{"compound": "double perovskite CaHe2ZrF6", "method": "r2SCAN", "static dielectric constant": 5.5}
{"compound": "monoclinic PbSnZn2Te4", "space_group": "C2/m", "method": "r2SCAN", "remark": "without LO-TO splitting", "highest zone-center phonon frequency [cm⁻¹]": 128}
{"compound": "tetragonal Ba3In2O5Se", "space_group": "P4/mmm", "method": "mTASK", "hole mass (harmonic mean over directions) [m_e]": 1.080}
{"compound": "cubic HfAuPtZn", "space_group": "F-43m", "method": "r2SCAN", "formation energy [eV per atom]": -0.68}
{"compound": "MgZr3N", "space_group": "Pmmm", "system": "-2.4% biaxial strain in the (100) plane", "method": "PET-OMAD-S (machine-learned potential)", "volume [Å³ per atom]": 17.8}
{"compound": "trigonal Ga3Al3P2Sb4", "space_group": "P3m1", "method": "PET-MAD-S 1.6 (machine-learned potential)", "lowest optical phonon at the zone centre (negative if imaginary) [cm⁻¹]": 32.43}
{"compound": "tetragonal BaMg4Ge2Si", "space_group": "P4/mmm", "method": "SCAN+rVV10", "volume [Å³ per atom]": 22.9}
{"compound": "laitakarite (Bi4Se3)", "system": "(0001) plane strained biaxially by +1%", "method": "r2SCAN+D3(BJ)", "remark": "without LO-TO splitting", "highest zone-center phonon frequency [cm⁻¹]": 164}
{"compound": "cubic Sc6BCSn2", "space_group": "Fm-3m", "method": "LDA", "bulk modulus [GPa]": 106}
{"compound": "monoclinic HgZn3Te2S2", "space_group": "Cm", "method": "PET-OMAD-S (machine-learned potential)", "volume [Å³ per atom]": 24.9}
{"compound": "triclinic CuAgCdSnSTe3", "space_group": "P1", "method": "HSE06", "formation energy [eV per atom]": -0.36}
{"compound": "tetragonal SnGe2Si5", "space_group": "P-42m", "method": "r2SCAN", "volume [Å³ per atom]": 22.4}
{"compound": "Ta3VO10", "space_group": "P1", "method": "HSE06", "highest zone-centre vibration of the computed cell [cm⁻¹]": 989.9, "energy of mixing from Ta2O5 and V2O5 in the C2/c structure [meV/atom]": 20.01}
{"compound": "orthorhombic VWNbC3", "space_group": "Imm2", "method": "PET-OMat-S (machine-learned potential)", "remark": "without LO-TO splitting", "highest zone-center phonon frequency [cm⁻¹]": 652}
{"compound": "rhombohedral GaAl3N4", "space_group": "R-3m", "system": "uniaxially strained by -0.75% along [1-100]", "method": "r2SCAN", "energy relative to the unstrained cell [meV/atom]": 0.861, "uniaxial stress, positive in tension [GPa]": -4.149}
{"compound": "Ti2Pd2GeSi", "space_group": "R3m", "system": "-1.2% biaxial strain in the (0001) plane", "method": "HSE06", "calculated smallest direct gap [eV]": 1.683}
{"compound": "tetragonal In3Ga2N5", "space_group": "I-4m2", "method": "r2SCANh", "calculated band gap [eV]": 1.05}
{"compound": "delta′-dititanium nitride", "space_group": "I41/amd", "system": "(001) plane strained biaxially by +1%", "measured": "unstrained Ti2N (I41/amd): volume = 12.58 Å³/atom (diffraction)", "method": "PBEsol", "volume [Å³ per atom]": 12.5}
{"compound": "hexagonal VIr3", "space_group": "P63/mmc", "method": "r2SCAN+rVV10", "remark": "doubtful", "density of states within about 0.2 eV of the Fermi level [states/eV per atom]": 0.353}
{"compound": "tetragonal NaMgBN2", "space_group": "I-4m2", "method": "PBEsol", "elastic constant C13 [GPa]": 54.29, "elastic constant C33 [GPa]": 110.7, "elastic constant C44 [GPa]": 6.98, "Poisson's ratio (Hill average)": 0.407}
{"compound": "cubic Ti3AuN", "space_group": "Pm-3m", "system": "under biaxial strain of +3% in the (001) plane, other dimensions fixed", "method": "HISS", "remark": "doubtful: the cells may be in different spin or electronic states, so their differences needn't come from the stated change", "lowest optical phonon at the zone centre (negative if imaginary) [cm⁻¹]": 118.1}
{"compound": "monoclinic AlBN2", "space_group": "Cm", "system": "(100) plane strained biaxially by -0.5%", "method": "MN15", "calculated band gap [eV]": 5.90}
{"compound": "tetragonal RhNiHg2", "space_group": "P4/mmm", "method": "HSE06", "density of states within about 0.2 eV of the Fermi level [states/eV per atom]": 0.192, "mean Fermi velocity [10⁵ m/s]": 8.762, "shear modulus (Hill average) [GPa]": 52.92, "Young's modulus (Hill average) [GPa]": 141.9, "elastic constant C11 [GPa]": 238.9, "elastic constant C12 [GPa]": 76.36}
{"compound": "monoclinic BiSb3O6", "space_group": "Pc", "method": "PBEsol", "mean electronic relative permittivity": 5.667, "long-wavelength refractive index (mean over directions)": 2.381}
{"compound": "NaZnAsO4", "space_group": "I-4", "method": "r2SCAN+D4", "volume [Å³ per atom]": 13.8}
{"compound": "orthorhombic Ga2AlN3", "space_group": "C2221", "measured": "Ga2AlN3 (alloy, P63mc): band gap = 4.09 eV (film, photoluminescence peak)", "method": "DD-RSH-CAM", "calculated band gap [eV]": 4.46}
{"compound": "cristobalite-type boron arsenate", "system": "(110) plane strained biaxially by +2.4%", "method": "r2SCAN", "lowest optical phonon at the zone centre (negative if imaginary) [cm⁻¹]": 197.8, "mean lattice thermal conductivity at 300 K [W/(m K)]": 40.58, "lattice thermal conductivity across the c axis at 300 K [W/(m K)]": 41.52, "lattice thermal conductivity along the c axis at 300 K [W/(m K)]": 38.70, "mean lattice thermal conductivity at 300 K with a single isotope of each element [W/(m K)]": 40.69}
{"compound": "hexagonal VFeSb", "space_group": "P63/mmc", "system": "uniaxially strained by +1.5% along [1-100]", "method": "r2SCAN", "remark": "doubtful: the cells may be in different spin or electronic states, so their differences needn't come from the stated change", "density of states within about 0.2 eV of the Fermi level [states/eV per atom]": 0.748, "spin polarisation near the Fermi level [%]": 14.51, "largest spin moment on one atom [μB]": 2.248}
{"compound": "orthorhombic Na3NbS2Se2", "space_group": "Fmm2", "method": "PBEsol", "bulk modulus [GPa]": 23}
{"compound": "CdIn2Te4", "space_group": "I-42m", "measured": "CdIn2Te4 (defect chalcopyrite, I-4): density = 5.9 g/cm³", "method": "r2SCAN", "density [g/cm³]": 5.593, "mean distance to the nearest neighbour [Å]": 2.826, "lattice constant a [Å]": 6.283, "lattice constant c [Å]": 12.82, "mean distance from the Te site to its 3 nearest neighbours [Å]": 2.831}
{"compound": "tetragonal RbCsMgBr2Cl2", "space_group": "I4mm", "method": "PBEsol", "volume [Å³ per atom]": 31.4}
{"compound": "trigonal MgZn2SeTe2", "space_group": "P3m1", "system": "uniaxially strained by +2.4% along [0001]", "method": "PET-OMAD-S (machine-learned potential)", "energy relative to the unstrained cell [meV/atom]": 3.558, "uniaxial stress, positive in tension [GPa]": 1.736}